{"formula": "Al2CoRu", "sg": "P4/mmm, No. 123", "xc": "GGA-PBE", "remark": "doubtful", "density of states N(E) averaged over approximately EF ± 0.4 eV [states/eV per atom]": 0.572}
{"formula": "In2GaAs3", "sg": "P3m1, No. 156", "case": "(11-20) surface plane, 8.4 Å film", "xc": "LDA", "VBM depth below vacuum [eV]": 5.1}
{"formula": "polar orthorhombic ZrO2", "case": "(1 0 0) surface plane, 5.3 Å film", "xc": "GGA-PBEsol", "remark": "doubtful: the cells may differ in a second way, such as a distortion that only some of them made, so their differences needn't come from the stated change", "calculated VBM–CBM gap [eV]": 3.7, "observed": "bulk ZrO2 (phase not stated): band gap = 5.8 eV (indirect)"}
{"formula": "TiSTe", "sg": "P3m1, No. 156", "case": "2D form, 4 layers", "xc": "LDA", "remark": "doubtful", "workfunction [eV]": 5.4}
{"formula": "GaAlO3", "sg": "R3c, No. 161", "case": "neutral Al vacancy (VAl), 40-atom cell, from the pure elements", "xc": "MACE-MPA-0 (machine-learned potential)", "E_f [eV]": 12.0}
{"formula": "InGaSe2", "sg": "P2/m", "xc": "GGA-PBE", "formation energy from the elements [eV per atom]": -0.4}
{"formula": "NbWS3Se", "sg": "P3m1", "case": "neutral H interstitial, 24-atom cell", "xc": "GFN1-xTB (tight binding)", "density of states N(E) averaged over approximately EF ± 0.4 eV [states/eV per atom]": 0.392}
{"formula": "Ga2TeSe", "case": "2D form", "xc": "PBE+D4", "remark": "doubtful: it includes the strain energy of another functional's geometry", "formation energy from the elements [eV per atom]": -0.3}
{"formula": "Ni2Ge3", "sg": "P-3m1, No. 164", "case": "(10-10) surface plane, 7.0 Å film", "xc": "GGA-PBE", "density of states N(E) averaged over approximately EF ± 0.2 eV [states/eV per atom]": 0.569}
{"formula": "galena (PbS)", "sg": "Fm-3m", "case": "(110) surface, 10.6 Å film", "xc": "SCAN", "remark": "doubtful: it includes the strain energy of another functional's geometry", "γ_surf [J/m2]": 0.6}
{"formula": "Cu2NiSn", "sg": "Ama2, No. 40", "case": "(1 0 0) surface plane, 6.5 Å film", "xc": "GGA-PBE", "calculated VBM–CBM gap [eV]": 0.0}
{"formula": "La2GaAlO6", "sg": "R-3", "case": "Pb substituting for Ga, 1 in 4", "xc": "GGA-PBE", "total spin magnetic moment of the cell [μB]": 0.998, "maximum atom-resolved spin moment [μB]": 0.279}
{"formula": "Ti4HgPbC2", "sg": "P-6m2", "case": "Bi substituting for Pb, 1 in 4", "xc": "GGA-PBE", "density of states N(E) averaged over approximately EF ± 0.4 eV [states/eV per atom]": 0.531}
{"formula": "Bi2O2IBr", "sg": "Pmn21, No. 31", "xc": "GGA-PBEsol", "mean clamped-ion dielectric constant": 7.474, "orientationally averaged refractive index in the long-wavelength limit": 2.734}
{"formula": "BaFe2Se3", "sg": "Pnma, No. 62", "xc": "GGA-PBEsol", "remark": "not the ground state", "length of lattice vector a [angstrom]": 11.60, "unit-cell edge length b [angstrom]": 5.253, "c [angstrom]": 8.938, "density [g/cm³]": 5.925, "average distance from each atom to its closest neighbor [angstrom]": 2.507, "shortest interatomic distance [angstrom]": 2.349, "observed": "a = 11.932, b = 5.437, c = 9.165 Å (300 K, neutron powder diffraction, on the paper's own axes)"}
{"formula": "Li2TaNbO6", "sg": "R3, No. 146", "case": "neutral O vacancy (VO) (site 2 of 2), 40-atom cell", "xc": "GGA-PBE", "average outward movement of the atoms coordinating the defect site [angstrom]": 0.061, "maximum host-atom displacement [angstrom]": 0.144}